Computed values

| Crystal | Symmetry | Method | Remark | Highest phonon wavenumber at q = 0 (without LO–TO splitting) [cm-1] | expt. |
|---|---|---|---|---|---|
| orthorhombic SnGe₇ | #25 | SevenNet-l3i5 (machine-learned potential) | without LO-TO splitting | 227 | Ge0.875Sn0.125 (alloy, diamond cubic, biaxially strained, Fd-3m): highest zone-centre phonon = 291.1 cm⁻¹ (film, 300 K, Raman spectroscopy) |